formula  space group  experiment  method  result
Zn3Be2S5 (zinc beryllium sulfide)  Cm  -  DFT-HSE06  computed electronic band gap 3.95 eV
high-pressure orthorhombic FeP4  -  volume = 14.13 Å³/atom (diffraction)  DFT-r2SCAN  V/N 14.1 Å³ per atom
ordered Ge0.2Si0.8C  I-4  -  DFT-HSE06  computed smallest direct band-gap energy Eg,dir 2.92 eV; computed energy gap including spin-orbit interaction 2.31 eV
Co-Ni-Be compound CoNiBe2  I4/mmm  -  DFT-r2SCAN  modulus of rigidity 143 GPa; Young's modulus E 349 GPa
ErBO3  P-1  -  r²SCAN+rVV10  K0 173 GPa
Ti2TaMoC4 (titanium tantalum molybdenum carbide)  P2/m  -  linear response in r²SCAN  r2SCAN electron-phonon coupling strength 0.80
Bi2TeF4  R-3m  -  DFT-r2SCAN  calculated density 8.71 g cm⁻³; energy above the convex hull of competing phases 136 meV/atom; cohesive energy (E_coh) 3.40 eV atom⁻¹
Hf2TiO6 (hafnium titanium oxide)  Pbcn  -  G0W0 with spin-orbit coupling  computed electronic band gap 5.42 eV